orthorhombic Fe5Be2P (space group Fmmm) by DFT (r2SCAN) → enthalpy of formation -0.17 eV per atom
triclinic Zn2(PO4)(OH) (zinc hydroxide phosphate) (space group P-1) by r2SCAN+rVV10 → enthalpy of formation -1.96 eV per atom
KFeO2 (space group C222) by r2SCAN+U → enthalpy of formation -1.68 eV per atom; vs experimental value: KFeO2 (Pbca): formation enthalpy -691 kJ/mol (298 K, thermochemical tables)
Ruddlesden–Popper Sr3Fe2O5F2 by r2SCAN+U → enthalpy of formation -2.86 eV per atom